First-principles data

## intermetallic Sc3Ir2Ga4 (C2/m, monoclinic), 193Ir nuclear gamma resonance (NGR) spectrum
DFT-r2SCAN results
ΔEQ(Ir): 4.38 mm/s
Vzz at the Ir nucleus: 28.1 ×10²¹ V/m²
(Vxx − Vyy)/Vzz at the Ir site: 0.26

## intermetallic NbRhIrZn (I-4m2, tetragonal), 193Ir nuclear gamma resonance (NGR) spectrum
DFT-r2SCAN results
ΔEQ(Ir): 1.16 mm/s
Vzz at the Ir nucleus: 7.51 ×10²¹ V/m²
(Vxx − Vyy)/Vzz at the Ir site: 0.00

## Cu4AuSi (Imma)
DFT-r2SCAN results
Vzz at the Au nucleus: -8.12 ×10²¹ V/m²
(Vxx − Vyy)/Vzz at the Au site: 0.14
unsigned quadrupole coupling constant (QCC) of Au: 107 MHz
highest NQR transition frequency for Au: 53.8 MHz

## Bi4As2S3 (P-3m1, trigonal), p-type conduction
HSE06 with spin–orbit coupling results
Seebeck coefficient at 900 K and a carrier concentration of 1e+18 cm⁻³: 32 μV/K
Seebeck coefficient at 900 K and a carrier concentration of 1e+19 cm⁻³: 51 μV/K
Seebeck coefficient at 900 K and a carrier concentration of 1e+21 cm⁻³: 134 μV/K

## Cu2Al2Te3S (C2), Te vacancy, site 2a at 0 0.73 0
DD-RSH-CAM results
remark: further charges may be stable
charge-state transition level (2+/0) referenced to the VBM: 0.55 eV
charge-state transition level (2+/0) under the CBM: 1.91 eV

## intermetallic LaCoZn2 (Cmcm, orthorhombic)
r2SCAN with spin–orbit coupling results
MAE per unit volume: 0.057 MJ/m³
magneto-crystalline anisotropy energy E_MCA: 0.026 meV per magnetic atom

## Y(SeO3)F (P21/m), interstitial O, in the growth that favours it most
r2SCAN with HSE06 band edges results
defect formation energy at mid-gap: 1.15 eV

## intermetallic Tm3Ir (Pnma, orthorhombic), 193Ir nuclear gamma resonance (NGR) spectrum
DFT-r2SCAN results
ΔEQ(Ir): 2.99 mm/s
Vzz at the Ir nucleus: 19.3 ×10²¹ V/m²
(Vxx − Vyy)/Vzz at the Ir site: 0.21

## Fe2(C2O4)(HPO4)2·2H2O (P-1), at 300 K
r2SCAN+U+rVV10 results
median vg (heat carriers, lowest-κ direction): 1.7 km s⁻¹
median heat-carrier lifetime in the least thermally conductive direction: 6.9 ps

## intermetallic Ti4Fe2Ga5 (P2/m, monoclinic)
DFT-r2SCAN results
mean spins by Hirshfeld partitioning (Fe): 1.30 μB

## strontium calcium selenide (SrCa2Se3) (P-3m1, trigonal), strontium interstitial, at the chemical potential limit most favorable to the defect
r2SCAN+rVV10 with HSE06 band edges results
remark: further charges may be stable
defect formation energy at mid-gap: 1.87 eV

## Fe6Co (R-3m)
DFT-r2SCAN results
modulus of elasticity: 175 GPa
universal anisotropy factor AU: 1.3

## intermetallic Mg3Pd2AuGa3 (P-62m, hexagonal), 197Au nuclear gamma resonance (NGR) spectrum
DFT-r2SCAN results
ΔEQ(Au): 2.21 mm/s
Vzz at the Au nucleus: 20.8 ×10²¹ V/m²
(Vxx − Vyy)/Vzz at the Au site: 0.00

## intermetallic LaHfCo10 (Pmmm, orthorhombic)
r2SCAN with spin–orbit coupling results
orbital contribution to the La magnetic moment with spins oriented along the a axis: -0.021 μ_B
orbital contribution to the Hf magnetic moment with spins oriented along the a axis: -0.040 μ_B
La orbital magnetic moment (spin quantization axis along b): -0.021 μ_B
Hf orbital magnetic moment (spin quantization axis along b): -0.038 μ_B

## strontium nickel iridium oxide (Sr2NiIrO6) (P2_1/c, monoclinic), 193Ir nuclear gamma resonance (NGR) spectrum
DFT-r2SCAN results
ΔEQ(Ir): -0.22 mm/s
Vzz at the Ir nucleus: -1.40 ×10²¹ V/m²
(Vxx − Vyy)/Vzz at the Ir site: 0.45

## intermetallic Ba5Pt2Au2 (Cmce, orthorhombic), 197Au nuclear gamma resonance (NGR) spectrum
DFT-r2SCAN results
ΔEQ(Au): -0.81 mm/s
Vzz at the Au nucleus: -7.52 ×10²¹ V/m²
(Vxx − Vyy)/Vzz at the Au site: 0.27

## intermetallic RhAuIn2 (P4/mmm, tetragonal), 197Au nuclear gamma resonance (NGR) spectrum
DFT-r2SCAN results
ΔEQ(Au): 0.52 mm/s
Vzz at the Au nucleus: 4.89 ×10²¹ V/m²
(Vxx − Vyy)/Vzz at the Au site: 0.00

## intermetallic Ti5Al (Cmmm, orthorhombic)
DFT-r2SCAN results
interstitial electron count per f.u.: 0.31

## intermetallic Sr7Ca2 (P-31m, trigonal)
DFT-r2SCAN results
magnetization M: 0.01 μB/atom

## rutile titanium(IV) oxide (P4_2/mnm, tetragonal), iridium substituting for titanium, at the chemical potential limit most favorable to the defect
r2SCAN with HSE06 band edges results
remark: further charges may be stable
formation energy in the +3 charge state with the Fermi level at the valence band maximum: -2.79 eV
formation energy in the +2 charge state with the Fermi level at the valence band maximum: -2.11 eV
formation energy in the +1 charge state with the Fermi level at the valence band maximum: -0.98 eV
formation energy in the 0 charge state with the Fermi level at the valence band maximum: 0.63 eV

## NaAg2VF8 (Pm)
r2SCAN+rVV10 results
magnetization M: 0.00 μB/atom

## stannite copper cadmium germanium selenide
GW (G₀W₀@HSE06) results
computed direct gap Eg^dir: 1.12 eV
bandgap calculated with spin–orbit coupling (SOC): 1.07 eV
computed minimum direct band gap with spin-orbit coupling: 1.07 eV
expt.: band gap 1.14 eV (powder, external quantum efficiency edge), band gap 1.29 eV (300 K)

## Hg5Te4Se (R3m), holes
r2SCAN with spin–orbit coupling results
remark: The undoped crystal's own electrons and holes change the coefficient by 10 μV/K or more up to 10¹⁹ per cm³ at 300 K, up to 10²⁰ at 600 K and up to 10²⁰ at 900 K, and the second set's often at heavier doping and lower temperature too. Those values, of which some even have their sign reversed, hang on the overlap, and on giving electrons and holes the same relaxation time. r2SCAN can close a real gap. HSE06 gives these bands no gap
peak relaxation-time-normalized power factor at 600 K with S at least 100 μV K⁻¹ in absolute value: 9.6 ×10¹⁰ W/(m K² s)
peak relaxation-time-normalized power factor at 900 K with S at least 100 μV K⁻¹ in absolute value: 18 ×10¹⁰ W/(m K² s)

## intermetallic Sr2Mg2Au (C2/c, monoclinic)
DFT-r2SCAN results
Vzz at the Au nucleus: -6.82 ×10²¹ V/m²
(Vxx − Vyy)/Vzz at the Au site: 0.57
unsigned quadrupole coupling constant (QCC) of Au: 90.1 MHz
highest NQR transition frequency for Au: 47.5 MHz

## BaAu2SbSe4 (I222, orthorhombic)
r2SCAN+rVV10 results
Vzz at the Au nucleus: -39.2 ×10²¹ V/m²
(Vxx − Vyy)/Vzz at the Au site: 0.12

## GeSe/PbI2 van der Waals heterostructure
r2SCAN+rVV10 with HSE06 band edges results
conduction band offset ΔEc (positive if lower in the bottom layer): 1.156 eV

## lanthanum scandium aluminum oxide (La2ScAlO6) (P2_1/c, monoclinic), antisite aluminum on the scandium sublattice
r2SCAN with HSE06 band edges results
charge-state transition level (2+/1+) referenced to the VBM: 0.42 eV

## half-Heusler TiRhSb, p-type conduction
HSE06 with spin–orbit coupling results
Seebeck coefficient at 300 K and a carrier concentration of 1e+18 cm⁻³: 592 μV/K
Seebeck coefficient at 300 K and a carrier concentration of 1e+19 cm⁻³: 395 μV/K
Seebeck coefficient at 300 K and a carrier concentration of 1e+20 cm⁻³: 210 μV/K
Seebeck coefficient at 300 K and a carrier concentration of 1e+21 cm⁻³: 76 μV/K

## LaY3(BO3)4 (R32, rhombohedral)
GW (G₀W₀@r2SCAN) results
computed band gap: 7.43 eV

## CuAu-I-type GaSb0.5As0.5
r2SCAN+rVV10 and r2SCAN results
electron-polaron mass m_pol: 0.034 m₀
hole polaron effective mass: 0.25 m₀

## intermetallic La3Y4Ag (P4/mmm, tetragonal)
DFT-r2SCAN results
(Vxx − Vyy)/Vzz at the Ag site: 0.00

## monoclinic hafnium(IV) oxide, niobium-oxygen pair (Nb_Hf–O_i)
DFT-HSE06 results
remark: the host may rearrange around Nb_Hf–O_i(-3); shallow levels aren't counted
minimum stable defect charge q: -3 e